Calculated properties

Crystal & Space group & System & Theory & Remark & Result & observed \\
\hline
C$_{10}$CdMn$_2$O$_{10}$ & P$\bar{1}$, #2 & - & HSE06 hybrid DFT & - & calculated band gap 3.9 eV & - \\
ZnBi2O6 & C2 & - & DFT (PBEsol) & - & mass density 8.341 g/cm³; mean nearest-neighbor separation 2.006 Å; cell length a 10.96 Å; cell length b 4.003 Å; unit-cell parameter c 5.746 Å; conventional unit-cell parameter β 113.8 deg & - \\
Ti$_4$SnC$_2$Se & P$\bar{6}$m2, #187 & - & r2SCAN meta-GGA & - & V/N 14 Å³/atom & - \\
HfZr$_4$Hg & P4/mmm, #123 & - & PET-OMat-S (machine-learned potential) & without LO-TO splitting & maximum zone-center phonon frequency (no LO-TO splitting) 167 cm⁻¹ & - \\
Si2S3Se & P-1 & P-1 order with 50% unlike pairs & r2SCAN+D3(BJ) & - & formation energy -0.7 eV per atom & - \\
monoclinic ZrO$_2$ & - & -1.5% axial strain in the [001] direction & DFT (PBEsol) & - & V/N 12 Å³/atom & unstrained ZrO2 (P21/c): volume = 11.70 Å³/atom (diffraction) \\
SrGeS$_2$O$_8$ & R$\bar{3}$m, #166 & - & r2SCAN meta-GGA & - & formation energy -1.8 eV per atom & - \\
ZrMnCoSn & F-43m & - & DFT-LDA & - & V/N 14 Å³/atom & - \\
Hf2SnTe6 & C2/m & on the lattice of Hf2VTe6 & r2SCAN+D3(BJ) & - & compression modulus 36 GPa & - \\
Cs$_4$F$_3$Br & Pmmm, #47 & - & r2SCAN meta-GGA & doubtful & directionally averaged hole effective mass (harmonic mean) 1.083 m0 & - \\
PbCrF6 & Fm-3m & - & MACE-MPA-0 (machine-learned potential) & - & G$_H$ 20.78 GPa; Young's modulus (Voigt–Reuss–Hill average) 51.29 GPa; C$_{11}$ 98.58 GPa; C$_{12}$ -1.09 GPa; C$_{44}$ 10.50 GPa; ν$_H$ 0.234 & - \\
Ba$_2$Zr$_2$S$_5$ & P4/mmm, #123 & - & DFT-LDA & - & C$_{33}$ 75.36 GPa; C$_{44}$ 23.35 GPa; ν$_H$ 0.285; longitudinal sound speed in the polycrystalline material 4.985 km s⁻¹; transverse wave speed c$_T$ in a polycrystalline solid 2.732 km s⁻¹; elastic-constant Debye temperature T$_D$ 312.9 K & - \\
h-BN & - & biaxially strained by -1.5% in the (0001) plane & DFT-LDA & - & E$_{strain}$ 15.69 meV atom⁻¹; half-trace of the in-plane stress tensor (compression negative) -18.82 GPa & - \\
Ti2ZnN & Cmcm & - & r2SCAN meta-GGA & - & mass density 5.754 g/cm³; mean nearest-neighbor separation 2.169 Å; cell length a 2.998 Å; cell length b 16.25 Å; unit-cell parameter c 4.149 Å; mean distance between the Ti site and its first-shell neighbors 2.179 Å & - \\
Co$_5$Al & P$\bar{6}$2m, #189 & external pressure of 8 GPa & DFT-LDA & - & net magnetization 1.0 μB/atom & - \\
In4CdS3 & P2/c & - & PET-OMAD-S (machine-learned potential) & - & compression modulus 51 GPa & - \\
Lu$_2$Ni$_2$O$_7$ & Fd$\bar{3}$m, #227 & - & HSE06 hybrid DFT & doubtful: two programs disagree under PBEsol & ν$_H$ 0.251; longitudinal sound speed in the polycrystalline material 6.861 km s⁻¹ & - \\
Ag2HgGeO4 & Aem2 & - & DFT (PBEsol) & - & maximum phonon frequency at Γ (simulation cell) 691.5 cm⁻¹; ΔE relative to the Fmm2 configuration -0.865 meV atom⁻¹ & - \\
TiMoNiGa$_5$ & Pmm2, #25 & - & PET-OMat-S (machine-learned potential) & - & compression modulus 120 GPa & - \\
BaCuGa$_3$ & I4mm, #107 & biaxially strained by +2.4% in the (001) plane & DFT-LDA & - & near-Fermi-level density of states (DOS, window half-width ≈ 0.2 eV) 0.451 states/eV per atom & - \\
Na3Mn2BiO6 & C2 & - & MACE-MPA-0 (machine-learned potential) & - & V/N 13 Å³/atom & - \\
Cu5Al7 & Amm2 & - & EAM (force field) & - & V/N 15 Å³/atom & - \\
CoPtNi$_6$ & P$\bar{6}$m2, #187 & - & rMS-RPBEl & - & V/N 11 Å³/atom & - \\
Ge$_3$PbC$_6$ & R3m, #160 & - & vdW-DF-cx & doubtful: it includes the strain energy of another functional's geometry & formation energy 0.9 eV per atom & - \\
Ti$_4$C$_5$ & I4/m, #87 & - & PET-OMAD-S (machine-learned potential) & - & V/N 11 Å³/atom & - \\
FeGa3 & P42/mnm & +1.5% uniaxial strain along [100], other dimensions held & DFT (PBEsol) & - & calculated direct band gap 0.640 eV & - \\
In2PbZnCl6 & R-3 & - & r2SCAN meta-GGA & doubtful & effective mass of electrons 0.47 m0 & - \\
NbHfPt$_2$Te$_8$ & C2/m, #12 & - & rVV10 & - & wavenumber of the lowest-lying optical phonon at the Brillouin zone centre (negative if imaginary) 25.66 cm⁻¹ & - \\
FeGaO$_3$ & P6$_3$/mmc, #194 & ++−− spin pattern & r2SCAN meta-GGA & - & net magnetization 0.0 μB/atom & FeGaO3 (orthorhombic Pc2_1n, Pna21): saturation moment per atom = 0.09 μB (ceramic, 5 K, vibrating sample magnetometry) \\
Ti$_5$CuNi$_2$ & P4/mmm, #123 & - & DFT (PBEsol) & - & V/N 14 Å³/atom & - \\
MoRh$_8$ & I4/mmm, #139 & - & r2SCAN meta-GGA & - & formation energy -0.1 eV per atom & - \\
TiW$_2$O$_8$ & P$\bar{3}$m1, #164 & in the unit cell of ZrW$_2$O$_8$ & rev-vdW-DF2 & - & calculated direct band gap 2.355 eV & - \\